Simulation summary

Ti4MoIr5 (P4/mmm), (101) surface, 8.5 Å film / N12 / D(E) averaged from about 0.2 eV below to about 0.2 eV above EF: 0.986 states/eV per atom
seligmannite CuPbAsS3, neutral As-on-S antisite (As_{S}) (site 4 of 4), 24-atom cell, from the pure elements / SevenNet-0 (machine-learned potential) / defect formation energy: 0.96 eV
Ir4CoRu4 (Imm2) / PBEsol / average nearest-neighbor distance around Ru (CN = 12): 2.660 Å
Ca2MnI6, neutral Mn vacancy in a sheet, 36-atom cell / r²SCAN / total spin moment per cell: 13 μ_B / largest single-site spin moment (m_max): 4.511 μ_B
Hf2TiRh3 (101) (P4/mmm), 8.8 Å film / HSE06 / work function Φ: 3.96 eV
MgPb3S3Se (010) (Cm), 10.2 Å film / TASK / valence band maximum below the vacuum level: 4.75 eV
Cr3Si-type Mo3Al, Bi-for-Mo substitution (Bi_{Mo}), 16.7% Bi / r²SCAN / D(E) averaged from about 0.4 eV below to about 0.4 eV above EF: 0.738 states/eV per atom
infinite-layer SrCuO2 (P4/mmm), Au substituting for Cu, 1 in 8 / r²SCAN / lattice constant a: 3.949 Å / c lattice constant: 3.436 Å / mean dopant–neighbour distance over the 4 closest atoms: 2.048 Å / ΔV/V (per-atom volumes): 1.809 %
YRh2GaSi (100) (P4/nmm), 4.1 Å film / PBEsol / D(E) averaged from about 0.2 eV below to about 0.2 eV above EF: 0.455 states/eV per atom
Ti3Ir2Pd (110) (P4/mmm), 8.1 Å film / r2SCAN+SOC (remark: doubtful: it includes the strain energy of another functional's geometry) / surface energy: 2.05 J/m^2
Li6SnSi2F18 (P3) / r2SCAN+D3(BJ) / effective mass of electrons: 1.57 m0
PtAg (Pmmn) / LDA (remark: doubtful: it includes the strain energy of another functional's geometry) / formation enthalpy: 0.01 eV/atom
rock-salt CrN (Fm-3m) / HSE06 (remark: not the ground state) / D(E) averaged from about 0.4 eV below to about 0.4 eV above EF: 0.044 states/eV per atom / spin polarisation in the vicinity of the Fermi level: 84.29 % / largest single-site spin moment (m_max): 2.681 μ_B [lab value: ordered moment = 2.4 μB (for Cr, in the orthorhombic phase below the Néel point, by neutron diffraction)]
Cu3Nb2O8 (P-1) / r2SCAN+D3(BJ) (remark: not the ground state) / calculated Eg: 0.71 eV [lab value: Cu3Nb2O8 (P-1): band gap = 2.5 eV (film, 145 nm, 295 K, UV-vis absorption edge)]
HfTa4C5 (001) (I4/mmm), 11.2 Å film / PBEsol / D(E) averaged from about 0.2 eV below to about 0.2 eV above EF: 0.455 states/eV per atom
KAu (Pm-3m) / MS2 / V/N: 30.3 Å3/atom